Calculated properties

zinc-blende BeS [F-43m] by DSH => calculated widest gap near the Fermi level 4.636 eV, calculated gap between filled and empty levels 4.636 eV; vs experiment: band gap 5.5 eV
scheelite-type CaMoO4 [I41/a, no. 88], cobalt replacing molybdenum, 1/4 substitution by HISS (remark: doubtful) => calculated widest gap near the Fermi level 2.670 eV; vs experiment: undoped CaMoO4 (tetragonal scheelite, I41/a): band gap 3.79 eV (powder, UV-vis diffuse reflectance)
zinc hafnium nitride (ZnHfN2) [I-42d, no. 122], sulfur replacing nitrogen, 1/16 substitution by r2SCAN+rVV10 => calculated widest gap near the Fermi level 2.234 eV, calculated gap between filled and empty levels 0.000 eV
magnesium scandium tin oxide (MgSc2SnO6) [R3, no. 146], silver replacing magnesium, 1/4 substitution by r2SCANh => calculated widest gap near the Fermi level 3.205 eV, calculated gap between filled and empty levels 0.000 eV, net spin moment of the cell 1 μB, largest spin moment on one atom 0.453 μB
RbAgSiF6 [P312, no. 149] by SCAN => calculated widest gap near the Fermi level 3.696 eV, calculated gap between filled and empty levels 3.696 eV
RbMnCl2Br [I4/mcm, no. 140] by DD-r2SCANH => calculated widest gap near the Fermi level 6.207 eV, calculated gap between filled and empty levels 6.207 eV, largest spin moment on one atom 4.569 μB
monoclinic ZnWO4, gallium replacing tungsten, x_Ga = 12.5% by DFT (PBEsol) => calculated widest gap near the Fermi level 2.599 eV, calculated gap between filled and empty levels 0.000 eV
In4PAs2Sb [I-4, no. 82], neutral arsenic antisite on the antimony site, 32-atom simulation cell by HSE06 hybrid DFT => calculated widest gap near the Fermi level 0.390 eV, calculated gap between filled and empty levels 0.390 eV
α-cristobalite GeO2 by PBEsol+SOC => calculated widest gap near the Fermi level 3.426 eV, calculated gap between filled and empty levels 3.426 eV; vs experiment: GeO2 (amorphous): optical gap 5.6 eV (absorption edge, fused glass)
In5GaTeSe5 [P3m1, no. 156] by HSE06+D3(BJ) => calculated widest gap near the Fermi level 0.911 eV, calculated gap between filled and empty levels 0.911 eV
Cd7ZnSeTe7 [R3m, no. 160], neutral tellurium vacancy (site 6 of 7), 48-atom simulation cell by rev-vdW-DF2 => calculated widest gap near the Fermi level 0.652 eV, calculated gap between filled and empty levels 0.652 eV
Ge2Sb4STe7 [Pm, no. 6], neutral germanium antisite on the tellurium site (site 6 of 7), 28-atom simulation cell by HSE06 hybrid DFT => calculated widest gap near the Fermi level 0.444 eV, calculated gap between filled and empty levels 0.000 eV